Calculated properties

AM05 gives zinc-blende CdTe (+2.4% uniaxial strain along [001]) a lowest Γ-point phonon frequency excluding acoustic modes (imaginary reported as negative) of 135.4 cm⁻¹.
PBEsol predicts that CoCuAl (space group P3m1) has a V/N of 12.0 Å³ per atom.
PBEsol gives SrHfBi2Sb4 (space group P4/mmm) (+3% biaxial strain in the (001) plane, other dimensions held) a calculated electronic band gap of 0.00 eV.
WC gives monoclinic Ag2CO3 (-0.8% uniaxial strain along [010]) a strain energy of 0.248 meV atom⁻¹ and a stress along the uniaxial loading direction (positive for tension) of -0.799 GPa.
Stillinger-Weber (force field) predicts that HgZnSe2 (space group P3m1) has a single-crystal elastic constant C44 of 18.30 GPa, a Poisson's ratio (Hill) of 0.328, a polycrystalline longitudinal sound velocity of 3.595 km s⁻¹, an isotropic aggregate VS of 1.819 km s⁻¹ and a Debye temperature ΘD from the average sound velocity of 206.8 K.
GFN1-xTB (tight binding) predicts that BiTe (space group Fm-3m) has a shear modulus (VRH average) of 18.30 GPa, a Young's modulus E in the Hill approximation of 51.71 GPa, a relative energy vs. the P-3m1 polymorph of 172.2 meV atom⁻¹ and a Poisson's ratio (Hill) of 0.412.
SevenNet-0 (machine-learned potential) gives W5Ge3 (space group P63/mcm) (-1% biaxial strain in the (10-10) plane) a strain energy of 0.503 meV atom⁻¹ and an average of the two in-plane principal stresses (tension taken as positive) of -2.276 GPa.
LDA gives CaCu5-type YCu5 (space group P6/mmm) (-0.5% biaxial strain in the (0001) plane) a V/N of 13.8 Å³ per atom. Experiment gives unstrained YCu5 (P6/mmm) a volume of 14.81 Å³/atom (diffraction).
PET-OMAD-S (machine-learned potential) predicts that Ge2In2STe4 (space group Cm) has a V/N of 27.0 Å³ per atom.
PBE gives FePb2SbO6 (space group P4/mmm) (at 4 GPa) an a-axis lattice constant of 5.680 Å, a lattice constant c of 3.988 Å, a calculated density of 8.879 g/cc, a mean distance to the closest neighbouring atom of 2.154 Å and an average distance from the Fe site to its 6 nearest neighbors of 2.023 Å.
revPBE predicts that YSc4In3N8 (space group Pm) (+2% biaxial strain in the (001) plane) has a me* of 0.36 m_0.
PBE gives ZrAlB4 (space group Pmmm) a V/N of 9.4 Å³ per atom.
PBE predicts that ZrMoN2 (space group P-6m2) (at 2.5 GPa) has a density of states N(E) averaged over approximately EF ± 0.2 eV of 0.518 states/eV per atom and a mean magnitude of the group velocity on the Fermi surface of 2.642 10⁵ m/s.
GFN1-xTB (tight binding) gives GeSi3 (space group P2/m) (-0.8% biaxial strain in the (100) plane) a lowest Γ-point phonon frequency excluding acoustic modes (imaginary reported as negative) of 70.11 cm⁻¹.
r2SCAN gives CaPbV2O6 (space group Amm2) a largest atomic spin magnetic moment of 0.970 μB.
PBE gives MgZnSi2O6 (space group R3) (at 6 GPa) a calculated smallest direct gap of 5.227 eV.